compound  space group  system  lab value  theory  theoretical direct gap Eg,dir [eV]
Hf3SeS5  P31m  2D sheet, thickness 1 layer  bulk Hf3SeS5 (alloy, P-3m1): band gap = 1.73 eV (300 K, optical absorption edge)  GLLB-SC  2.750
GePtS2Se2  P2/m  2D sheet, thickness 1 layer  -  GGA-PBEsol  1.335
NaAg4Br5  C2/m  (100) surface, 17.9 Å film  -  GGA-PBE  0.742
GaBNP (11-20)  R3m  slab thickness = 4.8 Å  -  HSE06@PBE  1.372
gallium selenide GaSe  C2/m  -  GaSe (P-6m2): smallest direct gap = 2.13 eV (10 K, quoted from Cingolani 1988)  r2SCAN+D3(BJ)  1.833
wurtzite MgTe  P63mc  (10-10) surface, 12.0 Å film  bulk MgTe (β, wurtzite, P63mc): band gap = 3.49 eV (direct)  PBE+D3  2.334
In2AlPAs2 (010)  Cm  slab thickness = 8.2 Å  -  HSE06@PBE  2.090
ordered BiSbS0.5Te2.5  Cm  -  -  HSE06@PBE  0.304